crystal  space group  method  result  expt.
GeTiO3  Pm-3m  DFT (PBE)  enthalpy of formation -2.01 eV atom⁻¹  -
GaP  -  DFT (PBEsol)  cell volume per atom 20.1 Å^3/atom  volume = 20.24 Å³/atom (diffraction)